Calculated properties

[DFT (PBEsol)] GaNi2Sc in Cmcm, #63: mean atomic volume = 13.9 Å3/atom; vs experimental value: GaNi2Sc (Fm-3m): volume = 13.67 Å³/atom (diffraction)
[DFT-LDA] Fe2B in I4/mcm, #140, 3 GPa: magnetic moment per atom = 1.01 μB/atom; vs experimental value: Fe2B (I4/mcm) at ambient pressure: saturation moment per atom = 1.27 μB (0 K, absolute saturation)
[DFT (PBEsol)] CoAuO2 in P63/mmc, #194, -2.25% strain along [0001], no Poisson relaxation (remark: doubtful: the gap is so narrow that the bands may be crossed or inverted): computed minimum direct band gap = 0.700 eV
[rVV10] C8H8N2O2 in C2/c, #15: electron effective mass = 2.16 m_0
[r2SCAN meta-GGA] Cu3AsS4 in Pc, #7: computed band gap = 0.00 eV; vs experimental value: Cu3AsS4 (Pmn21): band gap = 1.36 eV
[TPSS] Ta2RhPt in Cmmm: density of states N(E) averaged over approximately EF ± 0.2 eV = 0.678 states/eV per atom, mean carrier speed at the Fermi energy = 5.723 10⁵ m/s
[r2SCAN meta-GGA] ScIn3AlN5 in Imm2: enthalpy of formation = -0.69 eV per atom
[optB86b-vdW+SOC] Ba2PtNiSb2 in P-6m2: density of states N(E) averaged over approximately EF ± 0.2 eV = 0.933 states/eV per atom, highest spin magnetic moment among all atomic sites = 0.149 μB, max. abs. orbital moment on a single atom = 0.023 μB
[DFT (PBEsol)] Sr2Ni4Si3 in I-4m2: spin polarisation of the electronic states near the Fermi level = -7.90 %, highest spin magnetic moment among all atomic sites = 0.258 μB
[HSE06 hybrid DFT] Zn6MgTe7 in R3m, #160, +2.25% (11-20) biaxial strain, out-of-plane dimension fixed: computed band gap = 1.98 eV
[DFT-LDA] chalcopyrite GaCuS2: hole conductivity effective mass (directional harmonic mean) = 0.318 m_0; vs experimental value: hole mass = 0.69 m_e (single crystal, Hall-effect analysis)
[HSE06 hybrid DFT] Ru4Si3Ge in R3, #146, -1.2% strain applied along the [1-100] axis: computed minimum direct band gap = 0.815 eV, energy relative to the unstrained structure = 1.941 meV per atom, uniaxial stress (tension positive) = -3.997 GPa
[DFT (PBEsol)] NiCoHf2Si2Ge2 in P1, #1, P1 ordering, 50% unlike pairs: enthalpy of formation = -0.57 eV per atom
[HSE06+D3] ScGa2B3N6 in P-62m, #189: computed band gap = 2.14 eV
[DFT (PBEsol)] ReCaF6 in R-3, #148, -2.4% strain along [0001], no Poisson relaxation: strong-absorption onset (α = 10 μm⁻¹) = 5.724 eV, R at 589 nm = 4.328 %, index of refraction at 589 nm = 1.525, optical constant k at λ = 589 nm = 0.000, index of refraction at 193 nm = 1.642, optical constant k at λ = 193 nm = 0.915
[MACE-MPA-0 (machine-learned potential)] Ag16RuCo in C2/m, #12: enthalpy of formation = 0.19 eV per atom
[HSE06 hybrid DFT] Pt10SeS7 in P1, #1: computed band gap = 0.00 eV
[r2SCAN meta-GGA] AlWO4 in Cmmm, #65, -0.75% (001) biaxial strain: a-axis length = 6.285 Å, b-axis length = 6.586 Å, c = 2.842 Å, theoretical density = 7.759 g/cm^3, mean nearest-neighbour distance = 1.886 Å, minimum distance from W to its nearest neighbors = 1.895 Å; vs experimental value: unstrained AlWO4 (C2/m): density = 7.69 g/cm³ (single crystal)
[r2SCAN meta-GGA] Cu2PtMn in I4/mmm, #139, up-up-down spin configuration: magnetic moment per atom = 0.36 μB/atom
[HSE06@PBE] Sn4HfSe10 in P-3m1, #164, +1.5% (0001) biaxial strain: computed band gap = 1.15 eV
[revTPSS] Bi2PbTe2Se2 in P2/m, #10: computed band gap = 0.40 eV
[DSH] Al2CdO4 in Imma, #74: computed minimum direct band gap = 5.390 eV
[DFT (PBEsol)] Al6AsS4 in Cmcm, #63: mean atomic volume = 18.7 Å3/atom
[PET-OMat-S (machine-learned potential)] InGa6P7 in I-4m2 (remark: without LO-TO splitting): highest optical phonon frequency at Γ = 372 1/cm
[DFT-LDA] ZrMnPt2 in I-4m2, spins parallel: mean atomic volume = 15.4 Å3/atom
[DFT (PBEsol)] PtVSe4 in C2/m, #12: magnetic moment per atom = 0.20 μB/atom
[BEEF-vdW] C3H6NSb in C2/c, #15, 2 GPa: mean atomic volume = 11.4 Å3/atom; vs experimental value: C3H6NSb (C2/c) at ambient pressure: volume = 12.48 Å³/atom (173 K, diffraction)
[N12] PdBaS3 in P63/mmc, #194: computed band gap = 0.18 eV
[SevenNet-0 (machine-learned potential)] SnTa4C2Se in P-6m2, #187 (remark: without LO-TO splitting): highest optical phonon frequency at Γ = 446 1/cm
[DFT (PBEsol)] Ge2N2O in Imm2, #44: electron effective mass = 0.33 m_0
[DFT (PBEsol)] Zn2Cd3Se3Te2 in R3m, #160, 4 GPa: density of states N(E) averaged over approximately EF ± 0.2 eV = 0.275 states/eV per atom
[DFT (PBEsol)] Rh6CoCuGa8 in I4/mmm: magnetic moment per atom = 0.03 μB/atom